tetragonal TiTa4Re5 (space group P4/mmm) by PET-OMat-S (machine-learned potential) → C44 118.3 GPa, isotropic Poisson ratio (VRH) 0.289, isotropic aggregate VP 5.004 km s⁻¹, polycrystalline shear wave velocity 2.725 km s⁻¹, Debye temperature from elastic wave velocities 357.4 K
trigonal Ni2PdSn2 (space group P3m1) by r²SCAN → density of states within about 0.2 eV of the Fermi energy 0.432 states/eV per atom
MoSSe, sheet by SCAN (remark: doubtful) → IP 6.27 eV
trigonal NbMoSe4 (space group P-3m1) by r²SCAN-L → density of states within about 0.4 eV of the Fermi energy 0.401 states/eV per atom
rhombohedral MoAg (space group R-3m) by RPA@PBEsol (remark: doubtful: it includes the strain energy of another functional's geometry) → formation energy per atom 0.50 eV per atom
cubic perovskite KOsO3 by HSE06 → density of states within about 0.2 eV of the Fermi energy 0.479 states/eV per atom, Voigt–Reuss–Hill shear modulus 106.8 GPa, VRH-averaged elastic modulus E 277.0 GPa, C11 375.7 GPa, C12 153.5 GPa, C44 104.0 GPa
Hf2SiGeO8 (space group Cmmm) by DD-RSH-CAM → computed electronic band gap 4.60 eV
monoclinic ordered GaTe0.25S0.75 (space group C2/m), P1 order with 44% unlike pairs by r²SCAN+D3(BJ) (remark: doubtful: it includes the strain energy of another functional's geometry) → energy per atom referenced to the Cm atomic arrangement -12.21 meV atom⁻¹
AlPS2Se2 (space group P1) by r²SCAN → mean atomic volume 24.9 Å³ per atom
orthorhombic MgNi2 (space group Pnma) by BEEF-vdW → formation energy per atom -0.10 eV per atom; vs experiment: MgNi2 (P63/mmc): formation enthalpy = -55.3 kJ/mol (by calorimetry)
orthorhombic Ti2TaGe3 (space group Cmmm) by PBEsol → density of states within about 0.2 eV of the Fermi energy 0.567 states/eV per atom
hexagonal TlPbGeO3F (space group P-6m2), at 5 GPa by SCAN0 → computed electronic band gap 3.84 eV
monoclinic AlGa3S4Cl4 (space group Cm) by r²SCAN → electron effective mass 0.45 m₀
cubic TaCu2 (space group Fd-3m), -0.8% biaxial strain in the (110) plane by OFR2 → density of states within about 0.2 eV of the Fermi energy 1.778 states/eV per atom
tetragonal Co2PtNi (space group P4/mmm) by OFR2 → density of states within about 0.2 eV of the Fermi energy 0.857 states/eV per atom, Fermi velocity averaged over the Fermi surface 3.678 10⁵ m/s, spin polarization ratio near the Fermi energy -60.80 %, maximum site-projected spin moment 1.822 μB
HfTaNbWSi2 (space group Cm) by r²SCAN → computed electronic band gap 0.00 eV
Mn2Co3Si (space group P63/mmc) by r²SCAN → polycrystalline shear wave velocity 3.442 km s⁻¹, Debye temperature from elastic wave velocities 496.9 K
MoMnSe4 (space group C2/m) by r²SCAN+rVV10 (remark: doubtful: it includes the strain energy of another functional's geometry) → formation energy per atom -0.51 eV per atom
monoclinic Sr2GeTe4 (space group P21/m) by r²SCAN+SOC (remark: doubtful: it includes the strain energy of another functional's geometry) → formation energy per atom -1.11 eV per atom
monoclinic Mg4HgPbSe4Te2 (space group Cm) by PBEsol → mean atomic volume 30.3 Å³ per atom
tetragonal Al5PtCo2 (space group I4/mmm) by EAM (force field) (remark: doubtful: it relaxed to a cell whose proportions differ from the given one's by over 8%) → C44 64.37 GPa, isotropic Poisson ratio (VRH) 0.345, isotropic aggregate VP 5.641 km s⁻¹, polycrystalline shear wave velocity 2.745 km s⁻¹, Debye temperature from elastic wave velocities 376.0 K
cubic CO2 (space group Fm-3m) by rVV10 → density of states within about 0.4 eV of the Fermi energy 0.800 states/eV per atom, ΔE (vs. R-3c phase) 3539 meV atom⁻¹
orthorhombic Cs2PtTe2 (space group Immm) by vdW-DF → computed minimum direct band gap 1.606 eV
EuGaPb (space group P63/mmc) by PBEsol → magnetic moment per atom 2.32 μB/atom